Simulation summary

At the HSE06+D3 level, LuCl3 [R-3, rhombohedral] shows a calculated band gap of 6.25 eV.
According to r2SCAN meta-GGA, Tl2AgCuS2 [Pccm, orthorhombic] has a formation energy per atom of -0.29 eV per atom.
According to Boltzmann equation in PET-MAD, on a structure that the potential relaxed and DFT didn't, RbAgF6 [R-3, rhombohedral] (temperature: 300) has an average lattice thermal conductivity at 300 K from the Boltzmann transport equation with a machine-learned potential of 0.71 W/m·K, a lattice thermal conductivity along the most conductive direction at 300 K from the Boltzmann transport equation with a machine-learned potential of 0.79 W/m·K, a min. principal κL (300 K, BTE, MLIP) of 0.67 W/m·K, an anisotropy factor κ_lat(max)/κ_lat(min) at T = 300 K from the BTE with MLIP force constants of 1.18, an isotropic average of κl at 300 K in the absence of isotopic disorder (MLFF-based Boltzmann transport calculation) of 0.71 W/m·K and a mean ratio of phonon linewidth to phonon frequency at 300 K from the Boltzmann equation with MLIP force constants of 7.2 %.
At the r2SCAN meta-GGA level, perovskite CsCdF3 shows a calculated band gap of 4.15 eV.
At the DFT (PBEsol) level, TmHg3 [P6_3/mmc, hexagonal] shows an average linear CTE at 300 K from full quasi-harmonic PBEsol calculations of 25.9 ppm/°C, a proportion of the positive thermal expansion contribution cancelled by negative-Grüneisen phonons at 300 K in PBEsol of 0.0 % and an isentropic temperature-pressure coefficient (PBEsol, 300 K) of 9.8 K/GPa.
At the a learned potential, Reuss's bound at 300 K, on a structure that the potential relaxed and DFT didn't level, Lu2TiNbC4 [P2/m, monoclinic] shows a MLIP-predicted bulk modulus (Reuss average) at 300 K of 204.8 GPa.
According to r2SCAN meta-GGA, RhAsTe [P213] has a static dielectric constant ε0 of 26.9.
At the r2SCAN meta-GGA level, Mg2Zn3Si4As9 [C2] shows a signed distance to the hull of all other phases (positive above) of 63 meV per atom, an E_coh of 3.20 eV per atom and a density of states at the Fermi energy of 0.25 per eV per atom.
According to perturbation theory (r2SCAN), tetragonal perovskite PbTiO3 (temperature: 300, bands: hse06, carriers: holes, doping: 19) has an electronic contribution to the dielectric constant as entered in AMSET of 6.4.
According to HSE06 hybrid DFT, α-BiB3O6 [C2, monoclinic] (remark: without LO-TO splitting) has a highest phonon wavenumber at q = 0 (without LO–TO splitting) of 1500 1/cm. Experimentally, BiB3O6 (C2) has a highest zone-centre phonon of 1484 cm⁻¹ (single crystal, 300 K, polarized infrared reflectivity).
At the r2SCAN+rVV10 with independent particles and HSE06's gap, where absorption reaches 1 per μm level, ZnAl3ZrN5 [R3m] (remark: by direct transitions alone, 1.14 eV above the indirect gap) shows a photon energy at α = 1 × 10⁴ cm⁻¹ of 3.60 eV.
At the DFT (PBEsol) level, K3Tl5Cu12Te16 [P4/mmm, tetragonal] shows a calculated band gap of 0.00 eV.
According to r2SCAN, at 300 K with vibrations, Ag7Sn [Fm-3m] has a r2SCAN volume at 300 K including vibrational effects of 18.35 Å3/atom.
At the phonons alone in r2SCAN, at 300 K level, Ti2TaB4 [Pmm2, orthorhombic] shows a r2SCAN electron mean free path at 300 K of 18.3 nm.
According to HSE06+D3, ScAlSe3 [Ama2] has a cell volume per atom of 24.8 Å3/atom.
At the r2SCAN meta-GGA level, CaCd2TeO6 [P2_1/c, monoclinic] shows an electron density-of-states effective mass of 0.30 m_e, a minimum directional electron effective mass of 0.30 m_e, a largest principal value of the conduction-band effective mass tensor of 0.31 m_e, an energy separation to the next conduction band at the CBM of 2.14 eV, a density of states effective mass of holes mdh of 17.20 m_e and an effective hole mass mh* along the direction of smallest mass of 6.44 m_e.
According to r2SCAN+rVV10, BaCaBi [I4/mmm, tetragonal] has a density ρ of 5.50 g/cc, a signed distance to the hull of all other phases (positive above) of -56 meV per atom, an E_coh of 3.38 eV per atom and a density of states at the Fermi energy of 0.13 per eV per atom.
According to DFT (PBEsol), NaAu4Al4 [I422] has a cell volume per atom of 20.3 Å3/atom.
According to r2SCAN meta-GGA, NaTa(BO3)2 [R-3c, rhombohedral] has a density ρ of 4.78 g/cc, a signed distance to the hull of all other phases (positive above) of 27 meV per atom and an E_coh of 6.57 eV per atom.
According to r2SCAN meta-GGA, TaNbC2 [P63/mmc] has a formation energy per atom of -0.69 eV per atom.
At the DFT (PBEsol) level, TaVP [I4/mmm, tetragonal] shows a magnetization M of 0.00 μB/atom.
At the r2SCAN+rVV10 level, NO3Cl [P2_1, monoclinic] shows a magnetization M of 0.00 μB/atom.
According to r2SCAN meta-GGA, BaSi(BO3)2 [R-3, rhombohedral] has a density ρ of 4.26 g/cc, a signed distance to the hull of all other phases (positive above) of 102 meV per atom and an E_coh of 6.49 eV per atom.
At the r2SCAN meta-GGA level, TiFeGe [P-62m, hexagonal] shows a calculated band gap of 0.00 eV.
According to r2SCAN, of the electrons alone, at long wavelengths, Ga6S7 [P-3m1, trigonal] has a refractive index n of 2.378 and an optical anisotropy Δn of 0.381.
At the r2SCAN meta-GGA level, Y(CO3)Cl [P-6m2] shows a calculated band gap of 5.26 eV.
At the r2SCAN+rVV10 with independent particles and HSE06's gap level, Ag4I3Br [Pm-3m, cubic] (gap: HSE06, wavelength: 589, thickness: 500) shows an electronic contribution to the relative permittivity at the independent-particle level of 6.04.
According to r2SCAN meta-GGA, Pt2GaAl2 [P-3m1, trigonal] has a calculated band gap of 0.00 eV.
According to r2SCAN meta-GGA, IrSi2 [Fm-3m, cubic] has a cell volume per atom of 15.2 Å3/atom.
According to r2SCAN meta-GGA, CaNiIn4 [Cmcm, orthorhombic] has a photon-energy span of the hyperbolic band of 0.00 eV, a C* value in CIELAB colour space of 2, a CIE 1976 lightness (L*) of 84, a red–green coordinate a* of 1, a b* value of 2 and a smallest principal plasma frequency ħω_p of 4.20 eV.
At the DD-r2SCANH with spin-orbit coupling level, CsBrCl2 [Pnma, orthorhombic] shows a DD-r2SCANH minimum direct gap minus fundamental gap of 0.03 eV.
At the r2SCAN, for the best-conducting or the mean polarisation level, MgPt4Ga4 [R-3m] shows a lowest plasmon energy for the most conductive or the average polarisation of 15.78 eV.